Computed values

Rh3PdPt2O6 (C2/m) by mBEEF (remark: doubtful: it includes the strain energy of another functional's geometry) => formation energy -0.77 eV/atom
Ba2Y2Ag2S4TeSe (Amm2) by r2SCAN+D3(BJ)-ATM (remark: doubtful: it includes the strain energy of another functional's geometry) => formation energy -1.82 eV/atom
Ti3Te4S2 (P1) by HSE06+D3(BJ) => formation energy -0.95 eV/atom
YLuInF7 (Amm2) by DFT (PBEsol) => formation energy -3.57 eV/atom
GeSiO4 (Cmmm) by DFT-LDA => formation energy -2.58 eV/atom
Li2ZnGeS4 (I-42m) by HSE06 hybrid DFT => formation energy -1.00 eV/atom
Ca2Zn3S5 (R3m) by TM (remark: doubtful: it includes the strain energy of another functional's geometry) => formation energy -1.14 eV/atom
double perovskite NaLa2TaO6 by AM05 (remark: doubtful: it includes the strain energy of another functional's geometry) => formation energy -3.14 eV/atom
TiIrSi (P-62m) by MACE-MPA-0 (machine-learned potential) => formation energy -0.95 eV/atom
Mo4S7Te (R3m) by BLYP => formation energy -0.57 eV/atom
HfTi2 (P-62m) by WC (remark: doubtful: it includes the strain energy of another functional's geometry) => formation energy 0.04 eV/atom
ZrTiN2O (C2/m) by r2SCAN+D3(BJ) => formation energy -2.30 eV/atom
SnHg2Cd2S5 (Imm2) by DFT-LDA (remark: doubtful: it includes the strain energy of another functional's geometry) => formation energy -0.36 eV/atom
CaHgO2 (P6_3/mmc) by HSE06 hybrid DFT => formation energy -1.77 eV/atom
Au10SnGe (P-1) by vdW-DF-cx (remark: doubtful: it includes the strain energy of another functional's geometry) => formation energy 0.00 eV/atom
MgCd3Te4 (I-42m) by AM05 (remark: doubtful: it includes the strain energy of another functional's geometry) => formation energy -0.51 eV/atom
CsYSe2 (R-3m) by r2SCAN-L => formation energy -1.94 eV/atom
NaAgO2 (C2/c) by DFT-LDA => formation energy -0.87 eV/atom
MgHg2ZnTe4 (P3m1) by HSE06 hybrid DFT => formation energy -0.54 eV/atom
VNb (P4/nmm) by MACE-MPA-0 (machine-learned potential) => formation energy 0.04 eV/atom
Al3BN2P2 (P3m1) by r2SCAN meta-GGA => formation energy -0.78 eV/atom
SrCuAg (P-6m2) by mBEEF (remark: doubtful: it includes the strain energy of another functional's geometry) => formation energy -0.22 eV/atom
CuNi5B6 (Cm) by r2SCAN+rVV10 => formation energy -0.01 eV/atom
Cs4BeAs2 (R-3m) by r2SCAN+D3(BJ)-ATM => formation energy -0.57 eV/atom
TaNb3CN (Imm2) by PET-OMAD-S (machine-learned potential) => formation energy -0.75 eV/atom
MnC2N2S2 (P-1) by MS1 (remark: doubtful: it includes the strain energy of another functional's geometry) => formation energy -0.01 eV/atom
K3Ta2BiO9 (P-3m1) by SCAN (remark: doubtful: it includes the strain energy of another functional's geometry) => formation energy -2.36 eV/atom
LaNiGa3 (I-4m2) by HSE06 hybrid DFT => formation energy -0.62 eV/atom
Zr2Co (I4/mcm) by BLYP => formation energy -0.30 eV/atom [experiment: formation enthalpy -79.3 kJ/mol (by direct synthesis calorimetry)]
BiSb3SSeTe4 (Cm) by rVV10 => formation energy -0.18 eV/atom
Ti2WC2 (R3m) by OFR2 => formation energy -0.75 eV/atom
MgGaAl (I4mm) by HSE06 hybrid DFT => formation energy -0.02 eV/atom